KCrSeTe [R3m]
functional: GW (G₀W₀@r2SCAN)
calculated band gap: 1.67 eV

Pd2Ga2Al [P-3m1], (10-10) surface, 11.0 Å film
functional: DFT-HSE06
calculated band gap: 0.00 eV

(101)-oriented Ra2TeH2 surface [I4/mmm, #139], d_slab = 8.5 Å
functional: HSEsol
calculated band gap: 2.46 eV

ScGeSe [P4/nmm], (100) surface, 7.3 Å film
functional: DFT-HSE06
calculated band gap: 0.59 eV

(0001)-oriented Ga2CoFe4 surface [R-3m, #166], d_slab = 11.6 Å
functional: DFT-HSE06
calculated band gap: 0.00 eV

(110)-oriented Al3Pt2Rh surface [P4/mmm, #123], d_slab = 10.3 Å
functional: DFT-HSE06
calculated band gap: 0.00 eV

Zn6Ag3Au2, (001) film, thickness t ≈ 10 Å (ordered-cell indices), Cu substitution at the outermost Au sites
functional: HISS
calculated band gap: 0.00 eV

LuAgSn [P63mc]
functional: DFT-PBEsol
calculated band gap: 0.00 eV

PdBaS2, (110) film, slab thickness of about 11 Å
functional: TASK
calculated band gap: 0.68 eV

ZrRuIrAl [F-43m]
functional: DFT-HSE06
calculated band gap: 0.69 eV

Zn2AuPd6 [Fmmm, #69]
functional: HSEsol
calculated band gap: 0.00 eV

(110)-oriented Cr2WTiN2 surface [P4mm, #99], d_slab = 4.1 Å
functional: HSE12+SOC
calculated band gap: 0.00 eV

(110)-oriented AlIn2As3 surface [C2221, #20], d_slab = 5.6 Å
functional: DFT-HSE06
remark: doubtful: the cells may differ in a second way, such as a distortion that only some of them made, so their differences needn't come from the stated change
calculated band gap: 0.94 eV

(100)-oriented GaCd2AgS4 surface [I-42m, #121], d_slab = 5.7 Å
functional: HSE12
calculated band gap: 2.82 eV
experimental value: bulk GaCd2AgS4 (Pmn21): band gap 2.28 eV (single crystal, 297 K, optical absorption edge)

(11-20)-oriented Cd3Mg2S4Te surface [R3m, #160], d_slab = 6.3 Å
functional: DFT-HSE06
calculated band gap: 2.69 eV

(010)-oriented NiMnIn2O6 surface [P21/c, #14], d_slab = 5.3 Å
functional: DFT-HSE06
remark: doubtful: two programs disagree under PBEsol
calculated band gap: 2.52 eV

GaIn4P3As2 [Imm2, #44]
functional: DFT-HSE06
calculated band gap: 0.99 eV

GaIn2Sc2N5 [Immm, #71]
functional: BEEF-vdW
calculated band gap: 0.99 eV

Sc2Ti2Sn2O [I4/mmm], (100) surface, 10.3 Å film
functional: HISS
calculated band gap: 0.00 eV

Sc8AsP3Sb4 [I4/mmm, #139]
functional: DFT-HSE06
calculated band gap: 0.00 eV

CuPdLa2O6, (11-20) film, approximately 8 Å thick, with S on the outermost O sites
functional: PBEsol+DMFT
calculated band gap: 0.00 eV

(110)-oriented AgAuTa surface [P4/nmm, #129], d_slab = 6.0 Å
functional: DFT-r2SCAN
calculated band gap: 0.00 eV

BiSn5Se6 [C2/m, #12]
functional: DFT-r2SCAN
calculated band gap: 0.00 eV

Co5Rh3 [I-4m2, #119]
functional: DFT-r2SCAN
calculated band gap: 0.00 eV